DFT results

PBE+D3 run on orthorhombic ZnF2 in Pnma, no. 62, 2.5 GPa (remark: doubtful: it includes the strain energy of another functional's geometry) finished: enthalpy referenced to the rutile-type (P4₂/mnm) polymorph = 103.9 meV per atom
WC run on tetragonal HfSn3O8 in P-4m2, no. 115 finished: theoretical direct band gap = 1.473 eV
r2SCAN meta-GGA run on monoclinic NiAg11Sn3Sb in Pm, no. 6, under biaxial strain of -3% in the (100) plane finished: unit-cell parameter a = 5.419 Å, lattice parameter b = 4.604 Å, length of lattice vector c = 11.72 Å, calculated density = 9.792 g/cm^3, mean NN distance = 2.802 Å, min. Sb–1NN distance = 2.585 Å
DFT (PBEsol) run on cubic MgAgZn2 in Fm-3m, no. 225, 12 GPa finished: lowest ω_opt(Γ) (< 0 if imaginary) = 157.3 cm-1
DFT (PBEsol) run on trigonal MgCd2ZnS4 in P3m1, no. 156, +0.8% axial strain in the [11-20] direction finished: unit-cell parameter a = 4.002 Å, length of lattice vector c = 26.21 Å, calculated density = 4.021 g/cm^3, mean NN distance = 2.428 Å, min. Cd–1NN distance = 2.495 Å, d_max from Cd to its first coordination shell = 2.526 Å
r2SCAN meta-GGA run on NaInSnO4 in Pmc21, on the lattice of CuInSnO4 finished: mean NN distance = 2.104 Å, average nearest-neighbor distance at the 3-coordinate Na site = 2.222 Å
PBE+D3(BJ) run on 4H-ZnS, under biaxial strain of -2.25% in the (0001) plane finished: strain-induced change in total energy = 8.710 meV per atom, average in-plane stress (tensile positive) = -3.347 GPa
DFT (PBEsol) run on HfSn3Se6S2, free-standing 2D crystal, in-plane strain: -0.75%, biaxial (remark: doubtful: the gap is so narrow that the bands may be inverted) finished: hole effective mass (harmonic mean over directions) = 0.420 m_e
DFT (PBEsol) run on orthorhombic Hf2SnSiO8 in Immm, no. 71 (remark: doubtful: it includes the strain energy of another functional's geometry) finished: E − E(Cmm2 ordering) = -7.015 meV per atom
DFT-LDA run on hexagonal CoCu in P-6m2, no. 187, under biaxial strain of +2.25% in the (10-10) plane finished: volume per atom = 10.8 Å³ per atom
HSE06 hybrid DFT run on tetragonal Li2BaI4 in P-42m, no. 111 finished: theoretical E_gap = 4.68 eV
r2SCAN meta-GGA run on NaAsNF in R3m finished: calculated density = 4.216 g/cm^3, mean NN distance = 2.082 Å, unit-cell parameter a = 3.108 Å, length of lattice vector c = 18.50 Å, average nearest-neighbor distance at the 6-coordinate F site = 2.444 Å
GFN1-xTB (tight binding) run on IrNi3Si8 in Cmmm (remark: without LO-TO splitting) finished: top zone-centre optical mode = 295 cm-1
DFT (PBEsol) run on monoclinic La2YLuO6 in Pm, no. 6 finished: theoretical E_gap = 3.87 eV
DFT (PBEsol) run on orthorhombic ScIn2AlN4 in Pmm2, no. 25 (remark: doubtful: it includes the strain energy of another functional's geometry) finished: E − E(Pmmm ordering) = -36.64 meV per atom
PBE+D3(BJ) run on monoclinic ordered AlSe0.625S0.375 in Pm, no. 6, under biaxial strain of +0.8% in the (001) plane finished: electron effective mass = 0.49 m_e
DFT (PBEsol) run on trigonal LaBiIn2O6 in P-3m1, no. 164, under biaxial strain of -2.4% in the (0001) plane finished: unit-cell parameter a = 3.680 Å, length of lattice vector c = 12.80 Å, calculated density = 7.449 g/cm^3, mean NN distance = 2.168 Å, min. In–1NN distance = 2.107 Å, d_max from In to its first coordination shell = 2.125 Å
PBE+U run on monoclinic GdNiGe3 in P2/m, no. 10 finished: max. atomic spin moment ms = 6.910 μ_B
r2SCAN meta-GGA run on tetragonal Co2IrPd2Si5 in P4mm, no. 99, 9 GPa finished: density of electronic states g(E) within roughly 0.2 eV on either side of the Fermi level = 0.493 states/eV per atom
DFT-LDA run on rhombohedral ordered PbS0.5Se0.5 in R-3m, no. 166 finished: lowest ω_opt(Γ) (< 0 if imaginary) = 59.47 cm-1
optB88-vdW run on cubic perovskite BiGaO3 finished: volume per atom = 12.0 Å³ per atom
DFT (PBEsol) run on AgBiPCl, free-standing 2D crystal, in-plane strain: +2%, biaxial finished: strain-induced change in total energy = 1.097 meV per atom, average in-plane stress (tensile positive) = 0.570 N/m
r2SCAN meta-GGA run on tetragonal In3P2As in I-4m2, no. 119 finished: elastic tensor component C33 = 93.14 GPa, elastic tensor component C44 = 43.37 GPa, νH = 0.284, empirically estimated Vickers hardness = 4.929 GPa, longitudinal sound speed in the polycrystalline material = 4.648 km s⁻¹, polycrystalline transverse sound velocity = 2.554 km s⁻¹
DFT (PBEsol) run on LuInAsCl, sheet (remark: doubtful) finished: ionization energy = 4.88 eV
DFT (PBEsol) run on orthorhombic YSc4N5 in Immm, no. 71 finished: theoretical E_gap = 0.00 eV
MACE-MPA-0 (machine-learned potential) run on trigonal AlB2PAs2 in P3m1, no. 156 finished: volume per atom = 15.9 Å³ per atom
DFT (PBEsol) run on rhombohedral ordered Sn0.1Ge0.9 in R3m, no. 160, -3.6% axial strain in the [1-100] direction (remark: doubtful: the k-mesh, or the interpolation on it, may be too coarse) finished: density of electronic states g(E) within roughly 0.2 eV on either side of the Fermi level = 0.060 states/eV per atom
PET-MAD-S 1.6 (machine-learned potential) run on V2W5N7 in Amm2 finished: Hill shear modulus = 147.6 GPa, Hill Young's modulus EH = 385.5 GPa
DFT (PBE) run on WTa3O8 in Cmmm finished: volume per atom = 11.8 Å³ per atom
AM05 run on β-Co finished: volume per atom = 10.4 Å³ per atom [experiment: volume = 11.13 Å³/atom (291 K, diffraction)]
PBEsol+D3 run on triclinic H12CuGeN2O6 in P-1, no. 2, at the lattice parameters of H12CuSnN2O6 finished: net magnetization = 0.05 μB/atom
DFT (PBEsol) run on cubic TaMo3C4 in Pm-3m, no. 221, at the lattice parameters of TaTi3C4 finished: density of electronic states g(E) within roughly 0.2 eV on either side of the Fermi level = 0.539 states/eV per atom, Hill shear modulus = 199.9 GPa, Hill Young's modulus EH = 511.5 GPa, elastic tensor component C11 = 805.8 GPa, elastic tensor component C12 = 177.6 GPa, elastic tensor component C44 = 146.5 GPa